DFT results

PET-OMAD-S+D3(BJ) (machine-learned potential) run on cadmium telluride CdTe, +0.5% uniaxial strain parallel to [111] finished: volume = 33.0 Å3/atom [expt.: unstrained CdTe (F-43m): volume = 34.01 Å³/atom (diffraction)]